Cd4Pb2S5Te (P3m1); revPBE; heat of formation: -0.5 eV/atom
GaIn<sub>2</sub>BSb<sub>4</sub> (R3m, No. 160); PBE; heat of formation: 0.2 eV/atom
Pd<sub>2</sub>RuCo<sub>2</sub>Si<sub>5</sub> (P4mm, No. 99); TPSS (remark: doubtful: it includes the strain energy of another functional's geometry); heat of formation: -0.4 eV/atom
Ga<sub>4</sub>Pt (Fmmm, No. 69); r2SCAN; heat of formation: -0.3 eV/atom
FeCr<sub>3</sub>Si<sub>4</sub> (R3, No. 146); PBEsol; heat of formation: -0.4 eV/atom
ReMoS2Te2 (P3m1); LDA (remark: doubtful: it includes the strain energy of another functional's geometry); heat of formation: -0.3 eV/atom
ScGa2AlO6 (R3); MACE-MPA-0+D3(BJ) (machine-learned potential); heat of formation: -2.8 eV/atom
BST 50/50 (P4/mmm, No. 123); WC (remark: doubtful: it includes the strain energy of another functional's geometry); heat of formation: -3.4 eV/atom
PtSbSe3 (C2/m); vdW-DF2; heat of formation: -0.1 eV/atom
cadmium manganite (I4<sub>1</sub>/a, No. 88); PBEsol (remark: not the ground state); heat of formation: -1.5 eV/atom
CuAuCs<sub>2</sub>O<sub>2</sub> (C2/m, No. 12); PBE; heat of formation: -1.0 eV/atom
SnSiC2 (R3m); LDA (remark: doubtful: it includes the strain energy of another functional's geometry); heat of formation: 0.4 eV/atom
CoRh (Pm, No. 6); PBEsol; heat of formation: 0.1 eV/atom
GaIn<sub>3</sub>N<sub>3</sub>As (Amm2, No. 38); vdW-DF-cx (remark: doubtful: it includes the strain energy of another functional's geometry); heat of formation: 0.0 eV/atom
ZnBa<sub>3</sub>P<sub>2</sub>O (P4/mmm, No. 123); PBEsol (remark: doubtful: it includes the strain energy of another functional's geometry); heat of formation: -1.2 eV/atom
FeTi (Pm-3m, No. 221); PBEsol; heat of formation: -0.5 eV/atom [measured: formation enthalpy = -45 kJ/mol (298 K, solution calorimetry in liquid Al)]